How well do first-principles methods describe BaTe3O7 (P21/c)?

### Volume
| source | value | notes |
|---|---|---|
| hybrid DFT (HSE06) | 16.94 Å³/atom | calculated |
| DFT (r2SCAN) | 16.65 Å³/atom | calculated |
| expt. | 16.41 Å³/atom | 293 K, diffraction |